Computed values

Experimentally, unstrained InN (P63mc) has a volume of 15.39 Å³/atom (diffraction).
Task: estimate the DFT (PBEsol) result for cubic InN (uniaxial strain ∥ [111]: +2%).
Answer: V/N 15.6 Å^3/atom

Q: What does MACE-MPA-0 (machine-learned potential) give for MoW2N3 (molybdenum tungsten nitride) (I4/mmm)?
A: The bulk modulus B_0 is 398 GPa.

Q: What does DFT-LDA give for orthorhombic TaLaO4?
A: The ΔH_f is -3.63 eV atom⁻¹.

Q: What does DFT-LDA give for ordered TiSe0.5S0.5 (Imm2) (+1.5% (100) biaxial strain)?
A: The mean Fermi velocity ⟨v_F⟩ is 2.415 10⁵ m/s, the E_strained − E_unstrained is 6.229 meV per atom and the average in-plane stress (σ_xx + σ_yy)/2 (tensile > 0) is 4.467 GPa.

Q: What does RPBE give for AuPdIn intermetallic (F-43m)?
A: The ΔH_f is -0.16 eV atom⁻¹.

Q: What does DFT (PBEsol) give for ordered Ge1.5Si1.5N4 (C2)?
A: The electron effective mass m* is 0.35 m_e.

Q: What does PET-MAD-S 1.6 (machine-learned potential) give for Zr4HfCN4 (Imm2)?
A: The V/N is 12.3 Å^3/atom.

Experimentally, TiBaO3 (Amm2) has a volume of 12.85 Å³/atom (diffraction).
Task: estimate the rigid-ion Morse (force field) result for orthorhombic perovskite TiBaO3 (remark: doubtful).
Answer: V/N 12.8 Å^3/atom

Q: What does DFT (PBE) give for ordered Ba2Hf0.5Zr0.5PbO6 (P4/mmm)?
A: The ΔH_f is -2.47 eV atom⁻¹.

Task: estimate the PET-OMAD-S (machine-learned potential) result for ordered Sc0.75Al0.125In0.125N (P2/m) (uniaxial strain ∥ [010]: +0.5%).
Answer: E_strained − E_unstrained 0.300 meV per atom and stress along the uniaxial loading direction (positive for tension) 1.748 GPa

Q: What does r2SCAN+D3(BJ) give for Cd3Br4Cl2 (P-1) (-2.4% (100) biaxial strain)?
A: The first-shell Br bond distance (max.) is 2.767 Å and the relative change in the (100) interplanar spacing is 2.132 %.

Experiment gives NaS (α, Na2O2 type, P-62m) at ambient pressure a density of 2.01 g/cm³. Experiment gives NaS (P-62m) at ambient pressure a = 7.629, c = 5.394 Å (X-ray rotation and powder photographs).
Task: estimate the DFT (PBE) result for alpha-NaS (at 2 GPa).
Answer: lattice parameter along the a axis 7.507 Å, c lattice constant 5.271 Å, ρ_calc 2.132 g/cc, mean nearest-neighbour (NN) spacing 2.492 Å, distance from sulfur to the closest atom in its first coordination shell 2.126 Å and first-shell S bond distance (max.) 2.148 Å

When Ga0.5In0.5N (alloy, wurtzite, P63mc) is measured, the band gap is 1.75 eV (film, 295 K, optical absorption).
Q: What does r2SCAN meta-GGA give for ordered Ga0.5In0.5N (Cm)?
A: The computed lowest direct band-gap energy E_dir is 0.701 eV.

Q: What does DFT (PBEsol) give for LaLuO3 (lanthanum lutetium oxide) (P3m1)?
A: The C33 is 158.7 GPa and the C44 is 73.51 GPa.

Q: What does DFT (PBEsol) give for ordered Ge0.25Si0.75 (P3m1) (cell parameters taken from SnSi3)?
A: The lowest ω_opt(Γ) (< 0 if imaginary) is 65.61 cm-1.

Task: estimate the DFT-LDA result for Ac2ZnSn intermetallic (Fm-3m) (under biaxial strain of +1% in the (001) plane, other dimensions fixed).
Answer: computed band gap E_g 0.00 eV

Task: estimate the optB88-vdW result for BaAl4 intermetallic (I4/mmm).
Answer: V/N 24.1 Å^3/atom

Q: What does DFT (PBEsol) give for Hf2VSe6 (hafnium vanadium selenide) (P-3m1) (remark: doubtful)?
A: The density of states within about 0.2 eV of the Fermi energy is 0.503 states/eV per atom.

Task: estimate the DFT-LDA result for chalcopyrite GaCuSe2 (+0.75% (001) biaxial strain).
Answer: relative change in the (001) interplanar spacing -0.930 %

When Ag2O (Pn-3m) at ambient pressure is measured, the highest zone-centre phonon is 540 cm⁻¹ (powder, 300 K, far-infrared absorption).
Q: What does DFT-LDA give for cuprite-type Ag2O (Pn-3m) (at 2 GPa) (remark: without LO-TO splitting)?
A: The highest phonon wavenumber at q = 0 (without LO–TO splitting) is 623 cm-1.

Q: What does DFT (PBEsol) give for InGa3N2As2 (Pm) (+2.25% biaxial strain in the (001) plane, other dimensions held)?
A: The density of states within about 0.2 eV of the Fermi energy is 0.116 states/eV per atom, the E_strained − E_unstrained is 12.10 meV per atom and the average in-plane stress (σ_xx + σ_yy)/2 (tensile > 0) is 4.779 GPa.

Task: estimate the rVV10 result for TaWS2Se2 (P3m1) (-0.75% biaxial strain in the (0001) plane) (remark: doubtful: the average over energy may be far from the value at the Fermi level itself, and can even change the other way).
Answer: density of states within about 0.2 eV of the Fermi energy 0.458 states/eV per atom

Q: What does r2SCAN+D3(BJ) give for ordered In0.5Ga0.25Al0.25N (Pm)?
A: The V/N is 13.1 Å^3/atom.

Q: What does DFT (PBE) give for RuCoNiSi6 (ruthenium cobalt nickel silicide) (P3m1) (under biaxial strain of +3% in the (0001) plane, other dimensions fixed)?
A: The density of states within about 0.2 eV of the Fermi energy is 0.389 states/eV per atom.